Calculated properties

We ran MACE-MPA-0 (machine-learned potential) on Sr2HfPtO6 in #12 (at 5 GPa) and found that its volume is 12.9 Å³ per atom. We ran PBEsol on zinc metasilicate (ZnSiO3) in #63 and found that its volume is 8.4 Å³ per atom. In the lab, ZnSiO3 (C2/c) shows a volume of 11.05 Å³/atom (diffraction). When Ag2HgPbS2Te2 in C2 (-1% uniaxial strain along [010]) is calculated with PBEsol, the volume is 28.7 Å³ per atom. We ran r²SCAN on tetragonal Nb5Ge3 and found that its volume is 16.8 Å³ per atom.